Simulation summary

We ran DFT-r2SCAN on MgTiCu2Ga2 (P-3m1) (on the lattice of MgScCu2Ga2) and found that its resistivity from phonons at 300 K (in the basal plane) is 15.42 μΩ cm, its resistivity from phonons at 300 K (along c) is 16.06 μΩ cm, its electron-phonon coupling constant λ is 0.259 and its electrons' mean free path at 300 K is 9.657 nm.
We ran DFT-r2SCAN on Pd2CaPSb (I4mm) and found that its resistivity from phonons at 300 K (in the basal plane) is 35.82 μΩ cm, its resistivity from phonons at 300 K (along c) is 17.81 μΩ cm, its electron-phonon coupling constant λ is 0.521 and its electrons' mean free path at 300 K is 5.996 nm.
When Al7Sr2Mg (P-4m2) (keeping the MgLa2Al7 lattice) is calculated with DFT-r2SCAN, the resistivity from phonons at 300 K (in the basal plane) is 11.37 μΩ cm, the resistivity from phonons at 300 K (along c) is 72.95 μΩ cm, the electron-phonon coupling constant λ is 0.192 and the electrons' mean free path at 300 K is 19.89 nm.
We ran DFT-r2SCAN on ZnV4GeC2 (P-6m2) and found that its resistivity from phonons at 300 K (in the basal plane) is 44.86 μΩ cm, its resistivity from phonons at 300 K (along c) is 125.9 μΩ cm, its electron-phonon coupling constant λ is 0.408 and its electrons' mean free path at 300 K is 3.576 nm.
We ran DFT-r2SCAN on SnGaMg6 (P4/mmm) and found that its resistivity from phonons at 300 K (in the basal plane) is 8.587 μΩ cm, its resistivity from phonons at 300 K (along c) is 9.052 μΩ cm, its electron-phonon coupling constant λ is 0.419 and its electrons' mean free path at 300 K is 13.12 nm.
When CuZr2Sb3 (P-4m2) is calculated with DFT-PBEsol, the resistivity from phonons at 300 K (in the basal plane) is 32.49 μΩ cm, the resistivity from phonons at 300 K (along c) is 127.0 μΩ cm, the electron-phonon coupling constant λ is 0.454 and the electrons' mean free path at 300 K is 4.968 nm.
When hexagonal close-packed Ag is calculated with DFT-r2SCAN, the resistivity from phonons at 300 K (in the basal plane) is 1.995 μΩ cm, the resistivity from phonons at 300 K (along c) is 1.916 μΩ cm, the electron-phonon coupling constant λ is 0.151 and the electrons' mean free path at 300 K is 44.75 nm. Experiment gives Ag (Fm-3m) a resistivity of 1.59 μΩ cm (DC), a resistivity of 1.59 μΩ cm (bulk) and an electron–phonon coupling constant of 0.1 (point-contact (transport-like) lambda, free-electron model, point-contact spectroscopy).
When AlSr3 (P4/mmm) is calculated with DFT-r2SCAN, the resistivity from phonons at 300 K (in the basal plane) is 37.42 μΩ cm, the resistivity from phonons at 300 K (along c) is 25.41 μΩ cm, the electron-phonon coupling constant λ is 0.329 and the electrons' mean free path at 300 K is 7.758 nm.
When ordered ZrCuAgIn0.5Al0.5 (P-4m2) (keeping the Zr2Pd2Ag2InAl lattice) is calculated with DFT-PBEsol, the resistivity from phonons at 300 K (in the basal plane) is 27.31 μΩ cm, the resistivity from phonons at 300 K (along c) is 26.63 μΩ cm, the electron-phonon coupling constant λ is 0.449 and the electrons' mean free path at 300 K is 5.412 nm.
We ran DFT-r2SCAN on CoPdO2 delafossite (at p = 2.5 GPa) and found that its resistivity from phonons at 300 K (in the basal plane) is 3.000 μΩ cm, its resistivity from phonons at 300 K (along c) is 968.3 μΩ cm, its electron-phonon coupling constant λ is 0.058 and its electrons' mean free path at 300 K is 52.69 nm. Experiment gives CoPdO2 (R-3m) at ambient pressure a resistivity of 1070 μΩ cm (single crystal, along c, 300 K). Experiment gives CoPdO2 (delafossite, R-3m) at ambient pressure a resistivity of 2.6 μΩ cm (in the basal plane, 300 K, transport).
We ran DFT-r2SCAN on GaAuSr4 (P4/mmm) and found that its resistivity from phonons at 300 K (in the basal plane) is 37.42 μΩ cm, its resistivity from phonons at 300 K (along c) is 35.46 μΩ cm, its electron-phonon coupling constant λ is 0.348 and its electrons' mean free path at 300 K is 7.219 nm.
When RePt3 (I4/mmm) is calculated with DFT-r2SCAN, the resistivity from phonons at 300 K (in the basal plane) is 8.724 μΩ cm, the resistivity from phonons at 300 K (along c) is 22.33 μΩ cm, the electron-phonon coupling constant λ is 0.334 and the electrons' mean free path at 300 K is 7.660 nm.